When Sn3Ge3N8 (Pm) (+2.25% biaxial strain in the (001) plane) is calculated with HSE03, the computed smallest direct gap is 1.790 eV.

In experiments on Ga2AlN3 (alloy, P63mc), the band gap is 4.09 eV (film, photoluminescence peak). We ran PBE+D3 on trigonal Ga₂AlN₃ (P3m1) (at 6 GPa) and found that its computed smallest direct gap is 2.392 eV.

We ran GW (G0W0@PBE) on trigonal Al₄Te₂SeS (P3m1) (+2% uniaxial strain along [1-100]) and found that its computed smallest direct gap is 2.163 eV.

When Ta2O5 (Amm2) is measured, the band gap is 4.0 eV (powder, diffuse reflectance). When monoclinic tantalum pentoxide (Ta₂O₅) (C2/m) is calculated with HSE06@PBE, the computed smallest direct gap is 4.568 eV.

We ran DFT-PBE on trigonal Ge₂SbAsS₅ (P3m1) and found that its computed smallest direct gap is 0.499 eV.

We ran DFT-PBE on trigonal YScInN₃ (P3m1) and found that its computed smallest direct gap is 2.049 eV.

We ran DFT (LDA) on hexagonal YZn₃PAs₂ (P6̄m2) and found that its computed smallest direct gap is 0.690 eV.

Experiment gives CuI (sphalerite, F-43m) a band gap of 3.06 eV (298 K). When wurtzite copper(I) iodide is calculated with GW (G0W0@LDA), the computed smallest direct gap is 1.953 eV.

When unstrained Si3N4 (γ, spinel, Fd-3m) is measured, the band gap is 5.05 eV. When willemite-II Si3N4 (I-43d) (+2.4% uniaxial strain along [001]) is calculated with DFT-PBE, the computed smallest direct gap is 4.160 eV.

Experimentally, unstrained ZnO (P63mc) has a band gap of 3.3 eV (298 K). When zinc oxide (ZnO) (+1.5% biaxial strain in the (0001) plane) is calculated with B3LYP, the computed smallest direct gap is 2.891 eV.

When cubic lead titanate (PbTiO₃) (Pm3̄m) is calculated with DFT-PBE, the computed smallest direct gap is 1.661 eV.

We ran DFT-PBEsol on monoclinic Ag₂TaNbO₆ (C2/c) and found that its computed smallest direct gap is 2.123 eV.

Measurements on SnO2 (Pbcn) find a band gap of 3.74 eV (film, optical transmission). When orthorhombic tin dioxide (SnO₂) (Pbcn) (on the lattice of PbO2) is calculated with DFT-HSE06, the computed smallest direct gap is 1.310 eV.

We ran DFT-HSE06 on rhombohedral MgInAlO₄ (R3m) (+2% uniaxial strain along [1-100], other dimensions held) and found that its computed smallest direct gap is 4.352 eV.

We ran DFT (LDA) on cubic Na₃SbSe₃ (P2₁3) and found that its computed smallest direct gap is 1.973 eV.

When orthorhombic Sn₂TiSiO₈ (Cmm2) is calculated with PBE0, the computed smallest direct gap is 4.513 eV.

We ran DFT-PBE on tetragonal CaCu₂O₂ (I4₁/amd) (+1.6% uniaxial strain along [110], other dimensions held) and found that its computed smallest direct gap is 1.542 eV.

We ran DFT-HSE06 on a sheet of GaSe and found that its computed smallest direct gap is 2.723 eV.

We ran DFT (LDA) on orthorhombic GeSi₁₁ (Pmm2) and found that its computed smallest direct gap is 0.692 eV.

When trigonal Sr₂PbMgNb₂O₉ (P3̄m1) (at 20 GPa) is calculated with HSE06@PBE, the computed smallest direct gap is 5.143 eV.

We ran DFT-r2SCAN on cubic NaBaTiBiO₆ (F4̄3m) (on the lattice of NaBaZrBiO6) and found that its computed smallest direct gap is 0.606 eV.

In experiments on unstrained LaAlO3 (R-3c), the band gap is 5.6 eV (single crystal, optical measurement). We ran r²SCAN0 on rhombohedral LaAlO3 (R-3c) (-2% biaxial strain in the (0001) plane) and found that its computed smallest direct gap is 6.463 eV.

In experiments on GaTe0.5Se0.5 (alloy, monoclinic, C2/m), the band gap is 1.8 eV (nanostructure, photoluminescence). We ran DFT-PBEsol on trigonal Ga₂TeSe (P3̄m1) (-3.6% uniaxial strain along [0001]) (remark: doubtful: the gap is so narrow that the bands may be crossed or inverted) and found that its computed smallest direct gap is 0.030 eV.

When tetragonal BaTiO₂S (P4/mmm) is calculated with DFT-r2SCAN, the computed smallest direct gap is 1.184 eV.